{"formula": "HfZrTi2Mo2N6", "sg": "Pm", "xc": "GGA-PBE", "density of states within about 0.4 eV of the Fermi energy [states/eV per atom]": 0.359}
{"formula": "TaNbC2", "sg": "P-6m2", "case": "+1.5% biaxial strain in the (10-10) plane", "xc": "r²SCAN", "DOS at EF [states/eV per atom]": 0.787, "Fermi-surface average of vF [10⁵ m/s]": 3.745}
{"formula": "PtNi3Ge2Si2", "sg": "Pm", "case": "+4.5% biaxial strain in the (001) plane", "xc": "GGA-PBEsol", "calculated band-gap energy [eV]": 0.00}
{"formula": "ScTaO4", "sg": "Pc", "xc": "GGA-PBEsol", "shortest Sc nearest-neighbour distance [angstrom]": 2.064, "longest Sc bond length in the first coordination shell [angstrom]": 2.241}
{"formula": "CoPtNi2", "sg": "Pmm2", "xc": "SevenNet-0 (machine-learned potential)", "cell volume per atom [Å3/atom]": 12.2}
{"formula": "InSbSeTe2", "sg": "P21/m", "xc": "PET-OMAD-S+D3(BJ) (machine-learned potential)", "cell volume per atom [Å3/atom]": 27.3}
{"formula": "zincblende gallium arsenide", "xc": "LAK", "direction-averaged hole mass mh (harmonic mean) [m0]": 0.127, "measured": "hole mass = 0.51 m_e (300 K)"}
{"formula": "B2 PtMn", "sg": "Pm-3m", "xc": "GGA-PBEsol", "remark": "not the ground state", "heat of formation [eV atom⁻¹]": -0.21}
{"formula": "SnGeO2", "sg": "P4/nmm", "xc": "HSE06@PBE", "calculated lowest direct bandgap [eV]": 2.668}
{"formula": "gamma-tin nitride", "xc": "LDA", "cell volume per atom [Å3/atom]": 12.8}
{"formula": "SnGeC2", "sg": "Cm", "case": "+0.5% biaxial strain in the (001) plane", "xc": "GGA-PBEsol", "cell volume per atom [Å3/atom]": 13.9}
{"formula": "B11 TiCu", "case": "-0.75% biaxial strain in the (110) plane", "xc": "PET-OMat-S (machine-learned potential)", "strain energy [meV/atom]": 1.259, "average in-plane stress (tensile positive) [GPa]": -1.884}
{"formula": "TiNbN2", "sg": "P2/m", "case": "+0.8% biaxial strain in the (001) plane", "xc": "LDA", "longest Ti bond length in the first coordination shell [angstrom]": 2.156, "strain component in the direction normal to (001) [%]": -0.759}
{"formula": "Ni3Ag3Sn2", "sg": "Pm", "xc": "r²SCAN", "density of states within about 0.2 eV of the Fermi energy [states/eV per atom]": 0.682}
{"formula": "hcp silver", "xc": "GGA-PBE", "cell volume per atom [Å3/atom]": 17.9, "measured": "volume = 17.81 Å³/atom (diffraction)"}
{"formula": "O3-sodium cobalt oxide", "sg": "R-3m", "case": "+1% uniaxial strain along [1-100]", "xc": "GGA-PBEsol", "lowest optical phonon frequency at Γ (imaginary shown as negative) [1/cm]": 196.1}